Calculated properties

With HSE06 hybrid DFT, we obtain for Ga<sub>2</sub>AlN<sub>2</sub>Sb (P3m1, no. 156) an atomic volume of 16.2 Å³/atom.
Calculations on Ga<sub>6</sub>SbAs<sub>5</sub> (Cm, no. 8) with DFT (PBEsol) yield an atomic volume of 23.9 Å³/atom.
Calculations on Zn2SiGeSe6 (R3) (+0.75% uniaxial strain along [0001]) with HSE06+D3(BJ) yield an atomic volume of 20.8 Å³/atom.
Calculations on the rubidium cadmium bismuth iodide RbCdBiI<sub>6</sub> (P312, no. 149) with r2SCAN meta-GGA yield an atomic volume of 47.9 Å³/atom.
With DFT-LDA, we obtain for HfTi<sub>2</sub>SiC<sub>4</sub> (P3m1, no. 156) an atomic volume of 12.5 Å³/atom.
Calculations on Ga3AlBAs5 (R3m) with DFT (PBEsol) yield an atomic volume of 20.9 Å³/atom.
Calculations on Sn<sub>2</sub>Ge<sub>4</sub>SiC (Fmm2, no. 42) (+1.6% uniaxial strain along [001]) with AM05 yield an atomic volume of 22.2 Å³/atom.
In the lab, unstrained MoN (P63mc) shows a volume of 10.01 Å³/atom (diffraction). With PET-OMAD-S (machine-learned potential), we obtain for the molybdenum nitride MoN (P6<sub>3</sub>/mmc, no. 194) (+2.4% biaxial strain in the (10-10) plane) an atomic volume of 10.1 Å³/atom.
Experiment gives unstrained Ga2Se2Te (I41md) a volume of 28.26 Å³/atom (diffraction). With r2SCAN meta-GGA, we obtain for Ga2Se2Te (I41md) (-3% uniaxial strain along [001]) an atomic volume of 28.6 Å³/atom.
Calculations on the barium gallium oxide BaGa<sub>2</sub>O<sub>4</sub> (I4<sub>1</sub>/a, no. 88) with r²SCAN+D3(BJ)-ATM yield an atomic volume of 13.9 Å³/atom.
With DFT-LDA, we obtain for MgZnCdO3 (P1) an atomic volume of 12.9 Å³/atom.
In experiments on La2O3 (Ia-3), the volume is 18.62 Å³/atom (diffraction). Calculations on hexagonal La<sub>2</sub>O<sub>3</sub> (P-3m1, no. 164) with SCAN yield an atomic volume of 16.3 Å³/atom.
With DFT (PBEsol), we obtain for the rubidium silver thorium oxide Rb<sub>2</sub>Ag<sub>2</sub>ThO<sub>4</sub> (C2/m, no. 12) an atomic volume of 19.1 Å³/atom.
With MACE-MPA-0 (machine-learned potential), we obtain for CdHgSeTe (Pm) an atomic volume of 33.7 Å³/atom.
Calculations on HfTi<sub>5</sub>C<sub>3</sub>N<sub>3</sub> (P4mm, no. 99) with GFN1-xTB (tight binding) yield an atomic volume of 9.8 Å³/atom.
With GFN1-xTB (tight binding), we obtain for ZrSSe (P3m1, no. 156) (at 4.5 GPa) (remark: doubtful: it relaxed to a cell whose proportions differ from the given one's by over 8%) an atomic volume of 21.2 Å³/atom.
Calculations on the lead tin sulfide Pb<sub>3</sub>SnS<sub>4</sub> (C2/m, no. 12) (-1.5% biaxial strain in the (001) plane) with r2SCAN meta-GGA yield an atomic volume of 25.6 Å³/atom.
With DFT (PBEsol), we obtain for the titanium zinc silicide TiZn<sub>2</sub>Si (P4/mmm, no. 123) (+1% biaxial strain in the (001) plane) an atomic volume of 14.0 Å³/atom.
With DFT (PBEsol), we obtain for Ti2In (Cmcm) an atomic volume of 17.9 Å³/atom.
Calculations on the barium strontium oxide BaSr<sub>4</sub>O<sub>5</sub> (C2/m, no. 12) with DFT-LDA yield an atomic volume of 17.0 Å³/atom.
With HSE06 hybrid DFT, we obtain for CrB-type ScSi (Cmcm, no. 63) (-1% uniaxial strain along [010]) an atomic volume of 17.8 Å³/atom.
Calculations on RbBr2 (I4/mmm) with r2SCAN meta-GGA yield an atomic volume of 40.6 Å³/atom.
Calculations on K<sub>2</sub>SiGeH<sub>6</sub> (Pm, no. 6) with MACE-MPA-0+D3(BJ) (machine-learned potential) yield an atomic volume of 16.1 Å³/atom.
With HSE06 hybrid DFT, we obtain for La<sub>2</sub>CuAuZn<sub>4</sub>SnGe (Amm2, no. 38) an atomic volume of 20.7 Å³/atom.